Computed values

α-GeS, 2D slab, number of layers: 4 by HSE06@PBE → calculated band gap E_g 2.1 eV; vs experiment: GeS (Pnma): band gap 1.6 eV (nanostructure, 60 layers, absorption edge)
ordered Sc2Se0.5Te2.5 in Cm, 2D slab, 1L by rVV10 → VBM depth below vacuum 5.4 eV
ordered Ge2.5Si0.5N4 in I-4 by DFT-LDA → lattice parameter along the a axis 6.730 Å, length of lattice vector c 6.674 Å
ZrO2 (zirconium oxide), film, in (100) orientation,, about 10 Å thick, with sulfur in place of the outermost oxygen by revPBE → VBM depth below vacuum 6.4 eV
TiO2-B, (001) surface, 18.8 Å thick film by r2SCAN meta-GGA → calculated band gap E_g 2.9 eV; vs experiment: TiO2 (TiO2 (B), C2/m): band gap 3.0 eV (n-type)
VSiC2 in R3m, (11-20) surface, 6.2 Å film by DFT-LDA → vacuum work function 4.7 eV
Al3GaPAs2Sb in Cm by DFT (PBE) → mean bond length at the Ga site for 4-fold coordination 2.522 Å, mean bond length at the Al site for 4-fold coordination 2.511 Å
BN, film, in (10-10) orientation,, about 9 Å thick, with indium in place of the outermost boron by PBE0@PBE (remark: doubtful: the step to a band edge, which was taken from another method's bands, may not hold here) → calculated band gap E_g 0.9 eV
ZrNi4As2 in P42/mnm, (001) surface, 3.7 Å film by DFT (PBEsol) → mean NN distance 2.374 Å, distance between the top and bottom atomic planes of the slab 2.539 Å, shortest interatomic distance 2.333 Å
SrCO3 in Pnma by SevenNet-l3i5 (machine-learned potential) → mean atomic volume 15 Å^3/atom; vs experiment: volume 12.76 Å³/atom (diffraction)
ordered Hf0.5Ti0.5Ge in P2_1/m, (010) surface, 11.4 Å thick film by DFT (PBEsol) → surface energy γ 1.7 J/m²
RuCo2NiSi8 (ruthenium cobalt nickel silicide) in Cmmm by PET-OMat-S (machine-learned potential) → heat of formation -0.4 eV/atom
GeSSe in P-3m1, In dopant on a Ge site (next to 6 Se), doped with 4.17% indium by DFT-LDA → average DOS within approximately ±0.4 eV of the Fermi level 0.232 states/eV per atom
rock-salt CaO, (001) surface, 9.7 Å thick film by DFT-LDA → calculated min. direct gap 3.258 eV; vs experiment: bulk CaO (NaCl structure, Fm-3m): smallest direct gap 6.88 eV (2 K, at X)
cubic LaH2 by DFT (PBEsol) → heat of formation -0.7 eV/atom; vs experiment: formation enthalpy -208 kJ/mol (298 K)
KNbF6 (potassium niobium fluoride) in P4_2/mcm, Sn dopant on a Nb site, 1-in-4 replacement by DFT (PBE) → lattice parameter along the a axis 5.374 Å, length of lattice vector c 10.00 Å, average nearest-neighbor distance at the 6-coordinate dopant site 2.003 Å, change in cell volume per atom 1.154 %
AlIn2Ga3N6 (aluminum indium gallium nitride) in Cm by DFT (PBE) → calculated band gap E_g 1.0 eV
ordered Hf0.5Ti0.5N in P-3m1, C dopant on a N site, doped with 25% carbon by r2SCAN meta-GGA → average DOS within approximately ±0.4 eV of the Fermi level 0.276 states/eV per atom
Ni-Al compound NiAl in R-3m, (10-10) surface, 6.2 Å thick film by DFT (PBE) → average DOS within approximately ±0.2 eV of the Fermi level 0.612 states/eV per atom
Be-Ti-Ni compound BeTiNi2 in P4/mmm, neutral antisite Be on the Ni sublattice, 32-atom simulation cell by DFT (PBEsol) → average DOS within approximately ±0.4 eV of the Fermi level 0.686 states/eV per atom
BaSbCl in Cc by GLLB-SC → m_h* (harmonic average over directions) 0.832 m₀
MnP-type NiSi in Pnma by DFT-LDA → average DOS within approximately ±0.2 eV of the Fermi level 0.287 states/eV per atom
Sc5Ga3O12 (scandium gallium oxide) in R3 by r2SCAN meta-GGA → heat of formation -3.1 eV/atom
Fe2AsI in P4mm, 2D slab, number of layers: 2 by DFT-LDA → average DOS within approximately ±0.2 eV of the Fermi level 0.641 states/eV per atom, spin polarisation near the Fermi level 5.60 %, maximum site-projected spin moment 2.283 μB
IrPtGeSi in P2_1/m, (010) surface, 3.6 Å thick film by DFT-LDA → average DOS within approximately ±0.2 eV of the Fermi level 0.452 states/eV per atom
Sr2CrO4Cl in Pbcm by HSEsol → calculated energy gap between occupied and unoccupied states 2.192 eV, maximum site-projected spin moment 0.933 μB
C49-TiSi2, (001) surface, 5.3 Å thick film by DFT (PBEsol) → mean NN distance 2.478 Å, distance between the top and bottom atomic planes of the slab 3.752 Å, shortest interatomic distance 2.375 Å
Be-Mn compound Be3Mn in Pm-3m, (111) surface, 7.4 Å thick film by DFT (PBEsol) → vacuum work function 5.2 eV
CoVTe4 in P-6m2 by rev-vdW-DF2 → lattice parameter along the a axis 3.604 Å, length of lattice vector c 12.90 Å
CaNi2Si (calcium nickel silicide) in P6_3/mmc, (10-10) surface, 6.8 Å thick film by DFT (PBE) → vacuum work function 3.5 eV
TiNbN2 (titanium niobium nitride) in I4_1/amd by optB86b-vdW → average DOS within approximately ±0.2 eV of the Fermi level 0.462 states/eV per atom
ordered Sn0.25Si0.25Ge0.5 in I-42d by r2SCAN meta-GGA → mean atomic volume 25 Å^3/atom